First-principles data

When KAl(SO4)2 (R-3) is calculated with r2SCAN, the V/N is 12.7 Å^3/atom. In experiments on KAl(SO4)2 (P321), the volume is 12.72 Å³/atom (diffraction).
When CaAgAsO4 (Cmcm) is calculated with r2SCAN, the maximum eigenvalue of the hole effective-mass tensor is 7.16 m₀, the energy separation to the next band at the valence band maximum is 0.00 eV, the closest approach in energy of the next band to the lowest conduction band in the vicinity of the CBM is 2.81 eV, the minimum energy spacing between the highest and second-highest valence bands near the band edge is 0.00 eV, the energy of the lowest opposite-spin conduction state above the conduction band minimum is 0.00 eV and the absolute VBM offset between spin channels is 0.00 eV.
We ran HSE06 on Ba3BrNO (P3m1, trigonal) and found that its calculated min. direct gap is 1.94 eV.
When As4B5O20Sb (I-4, tetragonal) is calculated with r²SCAN+rVV10, the formation energy per atom is -1.84 eV per atom.